DFT results

r2SCAN predicts that CaYMg₂ (Fm3̄m, #225) has an atomic volume of 29 A^3/atom.
As measured, SnClF (Pnma) has a volume of 22.59 Å³/atom (diffraction). r2SCAN gives SnClF (Pnma, #62) an atomic volume of 23 A^3/atom.
r²SCAN+rVV10 predicts that BrCl₆ (P622, #177) has an atomic volume of 34 A^3/atom.
r2SCAN gives LiTiNi2 (Fm-3m) an atomic volume of 12 A^3/atom.
r²SCAN+rVV10 predicts that GaOCl (Pca21) has an atomic volume of 20 A^3/atom.
r2SCAN gives GeIBr (Pnma, #62) an atomic volume of 37 A^3/atom.
r2SCAN predicts that SrTiN₂ (I4̄2d, #122) has an atomic volume of 16 A^3/atom.
r2SCAN predicts that BaAcTl2 (Amm2) has an atomic volume of 39 A^3/atom.